Relaxed structures from a DFT study of Mn on Ga's site in GaN (P63mc)

They can include metastable forms and reference structures, such as a clean host or a free molecule. Learned potentials proposed many of the starting structures, and made any amorphous part.

A periodic cell (Ga35MnN36, charge -2, net moment 6 μB), relaxed in HSE06 with forces of up to 0.10 eV/Å left:
72
Lattice="9.5516 0 0 4.7758 8.2719 0 0 0 10.3689" pbc="T T T"
Mn 9.561 1.837 0.017
N 9.555 7.352 1.947
N 3.189 1.836 1.953
N 6.371 1.837 1.954
N 4.78 4.596 1.951
N 7.965 4.596 1.954
N 11.147 4.597 1.953
N 6.373 7.353 1.954
N 12.738 7.352 1.954
N 9.554 1.837 2.081
Ga 1.592 0.921 2.604
Ga 4.779 0.918 2.583
Ga 7.966 0.92 2.605
Ga 3.184 3.674 2.583
Ga 6.374 3.675 2.584
Ga 9.556 3.671 2.604
Ga 4.78 6.436 2.585
Ga 7.963 6.433 2.585
Ga 11.147 6.433 2.583
N 4.782 0.92 4.539
N 3.192 3.679 4.538
N 6.373 3.679 4.54
N 4.782 6.435 4.541
N 7.967 6.436 4.54
N 11.149 6.436 4.539
N 1.607 0.916 4.564
N 7.958 0.916 4.565
N 9.558 3.687 4.564
Ga 3.194 1.841 5.182
Ga 6.371 1.84 5.184
Ga 9.559 1.84 5.185
Ga 4.782 4.598 5.181
Ga 7.965 4.6 5.184
Ga 11.153 4.6 5.183
Ga 6.376 7.352 5.184
Ga 9.559 7.355 5.182
Ga 12.74 7.351 5.184
N 3.196 1.843 7.126
N 6.364 1.843 7.128
N 9.555 1.836 7.136
N 4.781 4.595 7.134
N 7.957 4.598 7.128
N 11.156 4.598 7.127
N 6.371 7.343 7.128
N 12.74 7.344 7.129
N 9.556 7.352 7.136
Ga 1.604 0.915 7.779
Ga 4.779 0.921 7.781
Ga 7.956 0.914 7.781
Ga 3.187 3.675 7.778
Ga 6.373 3.675 7.779
Ga 9.556 3.682 7.781
Ga 4.78 6.434 7.779
Ga 7.961 6.431 7.783
Ga 11.149 6.431 7.782
N 1.691 0.87 9.689
N 4.783 0.921 9.727
N 7.875 0.869 9.691
N 3.194 3.68 9.729
N 6.371 3.68 9.731
N 9.559 3.781 9.69
N 4.782 6.433 9.73
N 7.967 6.435 9.728
N 11.149 6.435 9.727
Ga 3.189 1.833 10.36
Ga 6.376 1.832 10.362
Ga 4.782 4.598 10.365
Ga 7.976 4.599 10.361
Ga 11.142 4.598 10.36
Ga 6.381 7.362 10.36
Ga 9.558 7.354 10.357
Ga 12.736 7.361 10.361

A periodic cell (Ga35MnN36, charge +2, net moment 2 μB), relaxed in DD-RSH-CAM with forces of up to 0.10 eV/Å left:
72
Lattice="9.5516 0 0 4.7758 8.2719 0 0 0 10.3689" pbc="T T T"
Ga 3.225 1.883 0.026
Ga 6.337 1.88 0.025
Ga 4.787 4.602 0.006
Ga 7.923 4.612 0.02
Ga 11.202 4.606 0.023
Ga 6.367 7.309 0.022
Ga 12.754 7.304 0.025
Ga 9.557 7.354 0.011
N 9.554 1.833 1.864
N 3.191 1.841 1.956
N 6.365 1.842 1.955
N 4.779 4.594 1.957
N 7.959 4.595 1.952
N 11.153 4.594 1.954
N 6.372 7.346 1.954
N 12.74 7.343 1.956
N 9.555 7.351 1.956
Ga 1.641 0.892 2.589
Ga 4.779 0.912 2.604
Ga 7.916 0.89 2.588
Ga 3.195 3.68 2.612
Ga 6.366 3.681 2.61
Ga 9.555 3.726 2.589
Ga 4.781 6.425 2.611
Ga 7.97 6.435 2.604
Ga 11.141 6.434 2.604
N 1.596 0.923 4.529
N 4.783 0.923 4.55
N 7.97 0.923 4.529
N 9.559 3.675 4.53
N 3.195 3.681 4.556
N 6.375 3.681 4.555
N 4.785 6.436 4.555
N 7.967 6.436 4.551
N 11.152 6.436 4.55
Ga 3.195 1.845 5.176
Ga 6.37 1.845 5.176
Ga 9.558 1.839 5.151
Ga 4.784 4.599 5.191
Ga 7.961 4.6 5.179
Ga 11.157 4.599 5.177
Ga 6.375 7.349 5.18
Ga 12.744 7.348 5.177
Ga 9.559 7.356 5.183
N 3.182 1.836 7.145
N 6.372 1.836 7.145
N 9.552 1.834 7.117
N 4.779 4.594 7.145
N 7.967 4.592 7.149
N 11.142 4.59 7.145
N 6.37 7.356 7.15
N 9.554 7.351 7.138
N 12.738 7.353 7.145
Ga 1.59 0.923 7.714
Ga 7.964 0.919 7.711
Ga 9.556 3.667 7.713
Ga 4.778 0.912 7.758
Ga 3.191 3.678 7.767
Ga 6.369 3.677 7.767
Ga 4.779 6.429 7.768
Ga 7.97 6.436 7.766
Ga 11.14 6.434 7.76
N 4.781 0.92 9.726
N 9.568 3.618 9.749
N 3.201 3.684 9.729
N 6.374 3.683 9.729
N 4.786 6.437 9.731
N 7.97 6.437 9.73
N 11.147 6.435 9.727
N 8.005 0.947 9.754
N 1.552 0.962 9.755
Mn 9.551 1.836 10.356

A periodic cell (Ga35MnN36, charge +1, net moment 3 μB), relaxed in DD-RSH-CAM with forces of up to 0.10 eV/Å left:
72
Lattice="9.5516 0 0 4.7758 8.2719 0 0 0 10.3689" pbc="T T T"
Ga 3.202 1.841 0.007
Ga 6.357 1.875 0.015
Ga 4.772 4.591 0.002
Ga 7.937 4.624 0.011
Ga 11.161 4.607 0.013
Ga 6.385 7.315 0.005
Ga 12.762 7.321 0.013
Ga 9.562 7.356 0.001
N 9.556 1.856 1.897
N 3.189 1.836 1.954
N 6.369 1.844 1.954
N 4.771 4.591 1.956
N 7.952 4.604 1.959
N 11.147 4.6 1.957
N 6.37 7.344 1.956
N 9.556 7.353 1.953
N 12.743 7.352 1.955
Ga 1.622 0.898 2.58
Ga 4.78 0.916 2.595
Ga 7.937 0.908 2.584
Ga 3.184 3.676 2.6
Ga 6.364 3.683 2.601
Ga 9.547 3.717 2.587
Ga 4.78 6.426 2.599
Ga 7.967 6.439 2.6
Ga 11.145 6.438 2.597
N 1.595 0.923 4.531
N 4.784 0.923 4.546
N 7.975 0.927 4.533
N 9.557 3.678 4.537
N 4.784 6.433 4.548
N 7.969 6.439 4.549
N 11.153 6.438 4.549
N 3.188 3.678 4.551
N 6.372 3.683 4.55
Ga 3.192 1.841 5.18
Ga 6.373 1.846 5.175
Ga 9.563 1.845 5.174
Ga 4.779 4.596 5.188
Ga 7.961 4.601 5.182
Ga 11.151 4.599 5.182
Ga 6.373 7.349 5.178
Ga 9.56 7.357 5.183
Ga 12.746 7.352 5.175
N 3.185 1.829 7.142
N 6.378 1.835 7.14
N 9.565 1.838 7.141
N 4.772 4.588 7.142
N 7.961 4.591 7.141
N 11.138 4.592 7.147
N 6.369 7.344 7.134
N 9.556 7.35 7.137
N 12.742 7.354 7.138
Ga 7.972 0.92 7.729
Ga 1.603 0.9 7.764
Ga 4.784 0.914 7.764
Ga 3.181 3.67 7.772
Ga 6.367 3.677 7.771
Ga 9.547 3.68 7.766
Ga 4.78 6.425 7.769
Ga 7.968 6.433 7.77
Ga 11.146 6.436 7.767
N 1.606 0.868 9.745
N 4.798 0.923 9.726
N 7.987 0.931 9.743
N 3.18 3.669 9.731
N 6.368 3.686 9.729
N 4.787 6.425 9.728
N 7.978 6.438 9.726
N 11.159 6.444 9.728
N 9.521 3.701 9.765
Mn 9.58 1.85 10.339

A periodic cell (Ga35MnN36, net moment 4 μB), relaxed in DD-RSH-CAM with forces of up to 0.20 eV/Å left:
72
Lattice="9.5516 0 0 4.7758 8.2719 0 0 0 10.3689" pbc="T T T"
Ga 3.184 1.832 0
Ga 6.375 1.859 0.007
Ga 4.773 4.589 0
Ga 7.964 4.614 0
Ga 6.383 7.339 0.001
Ga 12.757 7.338 0.007
N 3.183 1.83 1.954
N 6.376 1.834 1.958
N 9.553 1.84 2.027
N 4.774 4.59 1.955
N 7.96 4.598 1.958
N 11.141 4.596 1.955
N 6.371 7.348 1.957
N 9.555 7.352 1.953
N 12.739 7.356 1.958
Ga 1.585 0.918 2.603
Ga 4.778 0.918 2.589
Ga 7.968 0.92 2.615
Ga 3.181 3.672 2.586
Ga 6.371 3.678 2.589
Ga 9.55 3.672 2.603
Ga 4.781 6.431 2.589
Ga 7.963 6.434 2.591
Ga 11.146 6.433 2.59
N 4.786 0.923 4.545
N 3.191 3.678 4.543
N 6.374 3.679 4.545
N 4.783 6.434 4.544
N 7.971 6.439 4.544
N 11.153 6.439 4.546
N 1.609 0.916 4.56
N 7.963 0.919 4.569
N 9.559 3.692 4.561
Ga 3.194 1.841 5.181
Ga 6.371 1.843 5.184
Ga 9.564 1.846 5.171
Ga 4.781 4.596 5.181
Ga 7.963 4.603 5.179
Ga 11.153 4.601 5.182
Ga 6.377 7.35 5.178
Ga 12.744 7.35 5.184
Ga 9.56 7.356 5.181
N 3.193 1.836 7.136
N 6.371 1.839 7.141
N 9.562 1.843 7.134
N 4.775 4.59 7.139
N 7.954 4.599 7.13
N 11.151 4.6 7.135
N 6.37 7.341 7.129
N 12.742 7.349 7.139
N 9.556 7.351 7.141
Ga 7.971 0.92 7.741
Ga 1.603 0.906 7.752
Ga 4.781 0.919 7.772
Ga 3.182 3.673 7.773
Ga 6.372 3.68 7.773
Ga 9.55 3.692 7.762
Ga 4.782 6.428 7.772
Ga 7.961 6.432 7.775
Ga 11.149 6.433 7.774
N 1.62 0.867 9.696
N 4.796 0.925 9.732
N 7.974 0.914 9.705
N 3.179 3.672 9.731
N 6.372 3.685 9.731
N 9.532 3.74 9.699
N 4.787 6.425 9.73
N 7.97 6.441 9.73
N 11.16 6.448 9.732
Mn 9.553 1.832 10.334
Ga 11.138 4.602 10.368
Ga 9.559 7.354 10.368

A periodic cell (Ga35MnN36, charge -1, net moment 5 μB), relaxed in DD-RSH-CAM:
72
Lattice="9.5516 0 0 4.7758 8.2719 0 0 0 10.3689" pbc="T T T"
Mn 9.559 1.84 0.006
N 9.554 7.351 1.947
N 3.186 1.835 1.954
N 6.37 1.835 1.955
N 4.779 4.594 1.951
N 7.963 4.594 1.955
N 11.145 4.594 1.954
N 6.372 7.352 1.955
N 12.737 7.351 1.955
N 9.554 1.836 2.093
Ga 1.589 0.921 2.608
Ga 4.778 0.918 2.583
Ga 7.968 0.921 2.607
Ga 3.184 3.674 2.582
Ga 6.374 3.674 2.583
Ga 9.555 3.669 2.608
Ga 4.779 6.436 2.584
Ga 7.962 6.432 2.583
Ga 11.147 6.432 2.583
N 4.784 0.919 4.539
N 3.195 3.681 4.539
N 6.375 3.68 4.54
N 4.784 6.435 4.54
N 7.97 6.438 4.54
N 11.15 6.438 4.539
N 1.613 0.916 4.569
N 7.956 0.915 4.568
N 9.561 3.693 4.569
Ga 3.197 1.843 5.184
Ga 6.37 1.842 5.184
Ga 9.559 1.841 5.18
Ga 4.784 4.598 5.182
Ga 7.965 4.602 5.184
Ga 11.155 4.602 5.184
Ga 6.377 7.351 5.184
Ga 9.56 7.356 5.183
Ga 12.741 7.351 5.184
N 3.196 1.843 7.127
N 6.361 1.843 7.128
N 9.554 1.836 7.136
N 4.779 4.594 7.136
N 7.952 4.598 7.128
N 11.157 4.598 7.128
N 6.37 7.34 7.128
N 12.739 7.339 7.128
N 9.554 7.351 7.137
Ga 1.605 0.912 7.777
Ga 4.778 0.92 7.784
Ga 7.952 0.912 7.776
Ga 3.186 3.675 7.778
Ga 6.372 3.674 7.779
Ga 9.555 3.686 7.777
Ga 4.779 6.434 7.779
Ga 7.96 6.431 7.785
Ga 11.148 6.431 7.784
N 1.701 0.864 9.682
N 4.783 0.923 9.732
N 7.868 0.864 9.682
N 3.194 3.68 9.732
N 6.375 3.679 9.733
N 9.56 3.796 9.682
N 4.783 6.436 9.732
N 7.965 6.435 9.731
N 11.153 6.434 9.732
Ga 3.188 1.829 10.357
Ga 6.378 1.827 10.358
Ga 4.784 4.599 10.362
Ga 7.979 4.601 10.358
Ga 11.139 4.601 10.357
Ga 6.385 7.364 10.358
Ga 9.558 7.354 10.353
Ga 12.732 7.364 10.358

A periodic cell (Ga35MnN36, charge +4), relaxed in DD-RSH-CAM with forces of up to 0.28 eV/Å left:
72
Lattice="9.5516 0 0 4.7758 8.2719 0 0 0 10.3689" pbc="T T T"
Ga 3.22 1.879 0.022
Ga 6.34 1.873 0.023
Ga 4.785 4.599 0.001
Ga 7.925 4.606 0.015
Ga 11.199 4.601 0.021
Ga 6.367 7.313 0.017
Ga 12.757 7.31 0.024
Ga 9.559 7.351 0.01
N 9.549 1.834 1.845
N 3.192 1.842 1.955
N 6.36 1.843 1.957
N 4.775 4.592 1.959
N 7.954 4.597 1.955
N 11.152 4.595 1.955
N 6.368 7.341 1.955
N 12.738 7.34 1.958
N 9.552 7.35 1.962
Ga 1.633 0.894 2.574
Ga 4.773 0.913 2.597
Ga 7.919 0.893 2.575
Ga 3.191 3.674 2.6
Ga 6.364 3.676 2.598
Ga 9.556 3.721 2.573
Ga 4.782 6.42 2.598
Ga 7.965 6.43 2.593
Ga 11.148 6.428 2.595
N 1.596 0.924 4.519
N 7.968 0.922 4.52
N 9.556 3.674 4.521
N 11.148 6.434 4.549
N 4.781 0.923 4.551
N 3.191 3.681 4.553
N 6.369 3.682 4.551
N 4.782 6.433 4.552
N 7.965 6.436 4.55
Ga 3.198 1.844 5.186
Ga 6.385 1.84 5.188
Ga 9.562 1.842 5.156
Ga 4.791 4.602 5.204
Ga 7.975 4.597 5.192
Ga 11.159 4.602 5.189
Ga 6.384 7.366 5.191
Ga 9.573 7.36 5.199
Ga 12.753 7.366 5.188
N 3.185 1.838 7.142
N 6.374 1.838 7.142
N 9.551 1.837 7.109
N 4.778 4.597 7.148
N 7.967 4.594 7.147
N 11.142 4.595 7.144
N 6.371 7.359 7.148
N 9.554 7.355 7.142
N 12.736 7.356 7.143
Ga 1.583 0.928 7.718
Ga 7.967 0.922 7.721
Ga 9.558 3.662 7.723
Ga 4.774 0.917 7.77
Ga 3.187 3.675 7.773
Ga 6.369 3.675 7.773
Ga 4.779 6.426 7.774
Ga 7.965 6.431 7.774
Ga 11.148 6.429 7.772
N 4.781 0.919 9.734
N 8.003 0.943 9.748
N 1.552 0.962 9.748
N 3.199 3.685 9.729
N 6.372 3.682 9.731
N 4.784 6.437 9.731
N 7.971 6.438 9.737
N 11.145 6.433 9.735
N 9.566 3.614 9.751
Mn 9.553 1.837 10.351

A periodic cell (Ga35MnN36, charge +4, net moment 4 μB), relaxed in DD-RSH-CAM:
72
Lattice="9.5516 0 0 4.7758 8.2719 0 0 0 10.3689" pbc="T T T"
Ga 3.22 1.879 0.022
Ga 6.338 1.874 0.021
Ga 7.926 4.607 0.014
Ga 11.198 4.601 0.021
Ga 6.366 7.312 0.016
Ga 9.558 7.35 0.008
Ga 12.754 7.306 0.022
N 9.552 1.832 1.871
N 3.191 1.84 1.957
N 6.362 1.84 1.956
N 4.778 4.593 1.956
N 7.957 4.596 1.954
N 11.152 4.595 1.957
N 6.37 7.342 1.955
N 12.738 7.341 1.958
N 9.554 7.35 1.962
Ga 1.634 0.892 2.578
Ga 4.776 0.912 2.596
Ga 7.921 0.891 2.58
Ga 3.193 3.676 2.596
Ga 6.365 3.676 2.594
Ga 9.557 3.72 2.575
Ga 4.78 6.421 2.595
Ga 7.966 6.431 2.592
Ga 11.146 6.43 2.595
N 1.592 0.926 4.525
N 7.972 0.925 4.527
N 3.191 3.68 4.549
N 6.373 3.681 4.548
N 9.557 3.671 4.524
N 4.781 0.925 4.552
N 4.782 6.435 4.551
N 7.963 6.434 4.55
N 11.15 6.432 4.551
Ga 3.197 1.844 5.186
Ga 6.382 1.841 5.185
Ga 9.562 1.843 5.167
Ga 4.792 4.602 5.196
Ga 7.975 4.598 5.189
Ga 11.159 4.601 5.188
Ga 6.384 7.365 5.19
Ga 9.571 7.361 5.194
Ga 12.752 7.365 5.187
N 3.183 1.837 7.143
N 6.372 1.837 7.142
N 9.551 1.836 7.122
N 4.779 4.598 7.142
N 7.967 4.596 7.145
N 11.142 4.595 7.145
N 6.371 7.359 7.146
N 9.554 7.356 7.14
N 12.737 7.356 7.143
Ga 1.585 0.927 7.724
Ga 7.964 0.922 7.724
Ga 9.556 3.665 7.723
Ga 4.774 0.917 7.769
Ga 3.188 3.675 7.77
Ga 6.368 3.674 7.77
Ga 4.778 6.428 7.772
Ga 7.964 6.433 7.773
Ga 11.145 6.431 7.77
N 4.779 0.92 9.732
N 9.566 3.626 9.747
N 3.199 3.685 9.727
N 6.373 3.683 9.728
N 4.784 6.436 9.729
N 7.97 6.438 9.733
N 11.145 6.434 9.732
N 7.997 0.941 9.753
N 1.559 0.956 9.752
Mn 9.55 1.833 10.351
Ga 4.785 4.598 10.366

A periodic cell (Ga35MnN36, charge -2, net moment 4 μB), relaxed in DD-RSH-CAM with forces of up to 0.14 eV/Å left:
72
Lattice="9.5516 0 0 4.7758 8.2719 0 0 0 10.3689" pbc="T T T"
Mn 9.561 1.838 0.012
N 9.554 7.352 1.948
N 3.188 1.836 1.953
N 6.371 1.837 1.955
N 4.78 4.596 1.952
N 7.965 4.596 1.955
N 11.146 4.596 1.953
N 6.373 7.353 1.955
N 12.738 7.353 1.955
N 9.554 1.837 2.094
Ga 1.593 0.921 2.608
Ga 4.779 0.918 2.582
Ga 7.966 0.92 2.608
Ga 3.185 3.674 2.582
Ga 6.374 3.675 2.584
Ga 9.556 3.673 2.608
Ga 4.78 6.436 2.585
Ga 7.963 6.433 2.584
Ga 11.147 6.433 2.582
N 4.782 0.92 4.538
N 3.192 3.679 4.539
N 6.373 3.679 4.541
N 4.782 6.435 4.541
N 7.967 6.436 4.54
N 11.149 6.436 4.539
N 1.607 0.916 4.568
N 7.958 0.916 4.568
N 9.558 3.688 4.568
Ga 3.195 1.841 5.181
Ga 6.37 1.841 5.183
Ga 9.559 1.84 5.188
Ga 4.782 4.598 5.181
Ga 7.964 4.6 5.183
Ga 11.153 4.6 5.182
Ga 6.376 7.351 5.183
Ga 9.559 7.355 5.18
Ga 12.74 7.351 5.183
N 3.197 1.844 7.125
N 6.363 1.844 7.127
N 9.555 1.836 7.14
N 4.78 4.595 7.135
N 7.955 4.599 7.128
N 11.157 4.599 7.127
N 6.371 7.342 7.128
N 12.74 7.342 7.128
N 9.555 7.352 7.134
Ga 1.606 0.913 7.777
Ga 4.779 0.92 7.779
Ga 7.953 0.913 7.779
Ga 3.187 3.675 7.778
Ga 6.373 3.675 7.779
Ga 9.556 3.685 7.779
Ga 4.78 6.433 7.779
Ga 7.962 6.431 7.781
Ga 11.149 6.431 7.779
N 1.703 0.863 9.686
N 4.783 0.919 9.726
N 7.863 0.863 9.688
N 3.194 3.68 9.73
N 6.371 3.68 9.732
N 9.559 3.796 9.687
N 4.782 6.434 9.732
N 7.969 6.436 9.727
N 11.148 6.436 9.726
Ga 3.193 1.831 10.359
Ga 6.372 1.831 10.36
Ga 4.782 4.598 10.365
Ga 7.974 4.603 10.36
Ga 11.144 4.603 10.359
Ga 6.384 7.358 10.359
Ga 9.558 7.354 10.357
Ga 12.732 7.357 10.36

A periodic cell (Ga35MnN36, charge +2, atomic moments summing to 2 μB), relaxed in HSE06 with forces of up to 0.13 eV/Å left:
72
Lattice="9.5516 0 0 4.7758 8.2719 0 0 0 10.3689" pbc="T T T"
Ga 3.22 1.879 0.022
Ga 6.346 1.877 0.022
Ga 4.786 4.6 0.009
Ga 7.926 4.607 0.02
Ga 11.197 4.603 0.021
Ga 6.364 7.314 0.021
Ga 12.758 7.312 0.022
Ga 9.559 7.355 0.016
N 9.555 1.836 1.798
N 3.192 1.841 1.952
N 6.367 1.842 1.952
N 4.78 4.594 1.956
N 7.958 4.596 1.95
N 11.154 4.595 1.951
N 6.371 7.346 1.951
N 12.741 7.344 1.952
N 9.556 7.351 1.958
Ga 1.635 0.895 2.582
Ga 4.779 0.911 2.608
Ga 7.921 0.893 2.584
Ga 3.194 3.679 2.612
Ga 6.366 3.68 2.611
Ga 9.555 3.721 2.582
Ga 4.78 6.425 2.611
Ga 7.97 6.436 2.608
Ga 11.141 6.435 2.609
N 1.591 0.924 4.519
N 7.972 0.924 4.521
N 9.558 3.671 4.52
N 4.782 0.922 4.554
N 3.19 3.678 4.555
N 6.376 3.679 4.556
N 4.783 6.437 4.555
N 7.965 6.436 4.554
N 11.152 6.435 4.554
Ga 3.19 1.842 5.18
Ga 6.374 1.842 5.181
Ga 9.558 1.84 5.159
Ga 4.782 4.598 5.188
Ga 7.965 4.597 5.182
Ga 11.151 4.597 5.18
Ga 6.373 7.354 5.182
Ga 9.558 7.355 5.188
Ga 12.743 7.353 5.181
N 3.18 1.834 7.147
N 6.376 1.834 7.149
N 9.553 1.836 7.114
N 4.779 4.594 7.138
N 11.141 4.59 7.148
N 9.555 7.351 7.14
N 12.739 7.357 7.148
N 7.97 4.591 7.151
N 6.371 7.359 7.151
Ga 1.586 0.926 7.729
Ga 7.97 0.922 7.728
Ga 9.556 3.663 7.729
Ga 4.778 0.912 7.762
Ga 3.192 3.678 7.765
Ga 6.367 3.678 7.766
Ga 4.779 6.427 7.766
Ga 7.969 6.436 7.766
Ga 11.141 6.435 7.763
N 4.782 0.919 9.726
N 3.197 3.682 9.72
N 6.375 3.681 9.721
N 4.785 6.436 9.723
N 7.972 6.438 9.727
N 11.148 6.436 9.727
N 1.503 0.99 9.771
N 8.056 0.975 9.771
N 9.568 3.561 9.767
Mn 9.553 1.837 10.352

A periodic cell (Ga35MnN36, charge +1, atomic moments summing to 2.9 μB), relaxed in HSE06:
72
Lattice="9.5516 0 0 4.7758 8.2719 0 0 0 10.3689" pbc="T T T"
Ga 3.195 1.842 0.006
Ga 6.373 1.865 0.014
Ga 4.773 4.585 0.002
Ga 7.939 4.619 0.018
Ga 11.163 4.607 0.019
Ga 6.376 7.318 0.003
Ga 12.764 7.327 0.011
Ga 9.559 7.354 0.009
N 9.554 1.87 1.85
N 3.189 1.839 1.95
N 6.368 7.346 1.949
N 6.37 1.844 1.954
N 4.773 4.592 1.954
N 7.948 4.607 1.96
N 11.151 4.605 1.959
N 9.556 7.355 1.96
N 12.744 7.354 1.953
Ga 1.613 0.906 2.565
Ga 4.779 0.919 2.599
Ga 7.946 0.914 2.576
Ga 3.186 3.677 2.603
Ga 6.364 3.683 2.605
Ga 9.547 3.716 2.578
Ga 4.78 6.426 2.6
Ga 7.963 6.441 2.604
Ga 11.147 6.441 2.603
N 1.591 0.925 4.516
N 7.976 0.928 4.526
N 9.558 3.679 4.527
N 4.783 6.433 4.547
N 4.785 0.924 4.55
N 3.187 3.678 4.552
N 6.375 3.68 4.554
N 7.969 6.44 4.552
N 11.153 6.44 4.553
Ga 3.188 1.84 5.177
Ga 6.378 1.843 5.182
Ga 9.563 1.847 5.17
Ga 4.78 4.596 5.187
Ga 7.966 4.6 5.183
Ga 11.149 4.599 5.184
Ga 6.372 7.354 5.173
Ga 9.56 7.358 5.19
Ga 12.747 7.356 5.178
N 3.184 1.829 7.14
N 6.379 1.832 7.147
N 9.562 1.838 7.132
N 4.774 4.586 7.14
N 7.964 4.59 7.145
N 11.139 4.591 7.149
N 6.37 7.343 7.13
N 9.556 7.351 7.143
N 12.741 7.351 7.141
Ga 7.975 0.916 7.742
Ga 1.598 0.901 7.752
Ga 4.781 0.914 7.772
Ga 3.183 3.67 7.774
Ga 6.368 3.676 7.775
Ga 9.549 3.674 7.768
Ga 4.781 6.422 7.77
Ga 7.965 6.432 7.773
Ga 11.145 6.433 7.773
N 1.567 0.887 9.739
N 4.795 0.921 9.733
N 3.176 3.668 9.73
N 6.373 3.682 9.731
N 4.786 6.418 9.726
N 7.974 6.437 9.728
N 11.157 6.443 9.733
N 8.029 0.939 9.752
N 9.529 3.668 9.777
Mn 9.573 1.849 10.336

A periodic cell (Ga35MnN36, atomic moments summing to 3.8 μB), relaxed in HSE06 with forces of up to 0.10 eV/Å left:
72
Lattice="9.5516 0 0 4.7758 8.2719 0 0 0 10.3689" pbc="T T T"
Ga 3.179 1.829 0.008
Ga 7.948 4.612 0.008
Ga 11.133 4.595 0.007
Ga 6.376 7.329 0.01
N 6.387 1.839 1.944
N 12.749 7.364 1.944
N 3.199 1.836 1.958
N 9.599 1.862 1.992
N 4.777 4.593 1.952
N 7.963 4.6 1.961
N 11.152 4.605 1.957
N 6.376 7.348 1.962
N 9.56 7.354 1.953
Ga 1.609 0.917 2.604
Ga 4.792 0.92 2.588
Ga 7.988 0.932 2.584
Ga 3.186 3.675 2.595
Ga 6.373 3.678 2.59
Ga 9.561 3.688 2.602
Ga 4.782 6.432 2.59
Ga 7.969 6.436 2.598
Ga 11.156 6.442 2.588
N 4.789 0.923 4.543
N 7.973 0.925 4.541
N 3.19 3.678 4.549
N 6.375 3.682 4.542
N 4.786 6.434 4.542
N 7.972 6.439 4.549
N 11.155 6.44 4.542
N 1.611 0.917 4.558
N 9.561 3.691 4.556
Ga 3.196 1.84 5.189
Ga 6.378 1.845 5.174
Ga 9.568 1.847 5.173
Ga 4.781 4.597 5.183
Ga 7.966 4.601 5.185
Ga 11.152 4.603 5.189
Ga 6.377 7.352 5.185
Ga 9.563 7.357 5.184
Ga 12.747 7.356 5.174
N 3.182 1.832 7.145
N 6.362 1.84 7.126
N 9.557 1.839 7.13
N 4.769 4.588 7.138
N 7.951 4.596 7.136
N 11.14 4.593 7.144
N 6.366 7.341 7.136
N 12.737 7.342 7.126
N 9.553 7.351 7.139
Ga 7.957 0.914 7.731
Ga 1.589 0.905 7.775
Ga 4.777 0.917 7.775
Ga 3.178 3.671 7.779
Ga 6.364 3.676 7.773
Ga 9.541 3.678 7.778
Ga 4.776 6.426 7.773
Ga 7.961 6.431 7.779
Ga 11.144 6.431 7.775
N 1.601 0.867 9.731
N 4.785 0.923 9.732
N 7.969 0.92 9.671
N 3.17 3.667 9.735
N 6.364 3.682 9.728
N 9.515 3.713 9.729
N 4.78 6.423 9.729
N 7.968 6.438 9.731
N 11.153 6.437 9.731
Ga 6.382 1.848 10.358
Mn 9.552 1.833 10.353
Ga 4.766 4.587 10.368
Ga 9.557 7.353 10.368
Ga 12.752 7.355 10.358

A periodic cell (Ga35MnN36, charge -1, atomic moments summing to 4.6 μB), relaxed in HSE06:
72
Lattice="9.5516 0 0 4.7758 8.2719 0 0 0 10.3689" pbc="T T T"
Mn 9.559 1.84 0.007
N 9.554 7.351 1.948
N 3.187 1.835 1.954
N 6.37 1.835 1.955
N 4.779 4.595 1.951
N 7.963 4.595 1.956
N 11.146 4.595 1.955
N 6.372 7.351 1.955
N 12.737 7.351 1.955
N 9.554 1.836 2.079
Ga 1.588 0.922 2.603
Ga 4.778 0.918 2.584
Ga 7.97 0.922 2.602
Ga 3.184 3.674 2.583
Ga 6.374 3.674 2.584
Ga 9.555 3.667 2.602
Ga 4.779 6.437 2.584
Ga 7.962 6.432 2.584
Ga 11.147 6.432 2.584
N 4.784 0.919 4.54
N 3.194 3.68 4.539
N 6.375 3.68 4.54
N 4.784 6.435 4.54
N 7.97 6.438 4.541
N 11.15 6.438 4.54
N 1.612 0.916 4.564
N 7.956 0.915 4.564
N 9.56 3.692 4.564
Ga 3.196 1.842 5.184
Ga 6.371 1.842 5.185
Ga 9.559 1.841 5.176
Ga 4.784 4.598 5.183
Ga 7.966 4.601 5.185
Ga 11.155 4.601 5.184
Ga 6.377 7.352 5.185
Ga 9.56 7.356 5.186
Ga 12.742 7.352 5.184
N 3.195 1.842 7.128
N 6.362 1.842 7.128
N 9.554 1.836 7.131
N 4.779 4.594 7.137
N 7.953 4.598 7.129
N 11.156 4.598 7.128
N 6.37 7.341 7.128
N 12.739 7.341 7.128
N 9.554 7.351 7.139
Ga 1.602 0.914 7.778
Ga 4.778 0.921 7.787
Ga 7.955 0.913 7.778
Ga 3.186 3.674 7.779
Ga 6.372 3.674 7.779
Ga 9.555 3.683 7.779
Ga 4.779 6.434 7.779
Ga 7.96 6.431 7.787
Ga 11.149 6.43 7.787
N 1.692 0.869 9.684
N 4.783 0.925 9.734
N 7.876 0.869 9.684
N 3.194 3.68 9.732
N 6.374 3.679 9.732
N 9.559 3.785 9.684
N 4.783 6.435 9.732
N 7.964 6.434 9.733
N 11.154 6.433 9.733
Ga 3.184 1.829 10.358
Ga 6.382 1.828 10.359
Ga 4.784 4.598 10.363
Ga 7.981 4.597 10.359
Ga 11.137 4.597 10.358
Ga 6.381 7.367 10.359
Ga 9.558 7.354 10.354
Ga 12.736 7.367 10.359
